{"formula": "rhombohedral ordered ScGa₀.₅Al₀.₅O₃", "sg": "R3", "xc": "GGA-PBEsol", "volume [Å³ per atom]": 10.3}
{"formula": "trigonal In₂BAs₃", "sg": "P3m1", "xc": "GGA-PBE", "volume [Å³ per atom]": 24.3}
{"formula": "hexagonal KCo₂Cd₆In₃", "sg": "P6/mmm", "xc": "GGA-PBE", "volume [Å³ per atom]": 24.1}
{"formula": "tetragonal TaRu₂Al", "sg": "P4/mmm", "xc": "r²SCAN", "volume [Å³ per atom]": 14.6}
{"formula": "orthorhombic GeSb₂STe₃", "sg": "Imm2", "xc": "SevenNet-0 (machine-learned potential)", "volume [Å³ per atom]": 30.9}
{"formula": "orthorhombic TiSi₃O₈", "sg": "Immm", "xc": "r²SCAN", "volume [Å³ per atom]": 8.5}
{"formula": "tetragonal PbZn₂PSb", "sg": "P4mm", "xc": "r²SCAN", "volume [Å³ per atom]": 25.5}
{"formula": "orthorhombic ZrO₂", "sg": "Pbcn", "xc": "GGA-PBE", "volume [Å³ per atom]": 12.7, "lab value": "ZrO2 (P21/c): volume 11.88 Å³/atom (diffraction)"}
{"formula": "orthorhombic FePtPdNi", "sg": "Cmmm", "case": "(001) plane strained biaxially by -0.75%", "xc": "PET-OMat-S (machine-learned potential)", "volume [Å³ per atom]": 13.5}
{"formula": "monoclinic Al₄B₄N₇As", "sg": "Pm", "xc": "rVV10", "volume [Å³ per atom]": 12.6}
{"formula": "rhombohedral Sb₂S₃", "sg": "R-3m", "xc": "optB88-vdW", "volume [Å³ per atom]": 25.2, "lab value": "Sb2S3 (Pnma): volume 24.25 Å³/atom (diffraction)"}
{"formula": "trigonal ordered MoS₁.₂₅Se₀.₂₅Te₀.₅", "sg": "P3m1", "case": "(0001) plane strained biaxially by -1.5%", "xc": "rev-vdW-DF2", "volume [Å³ per atom]": 19.4}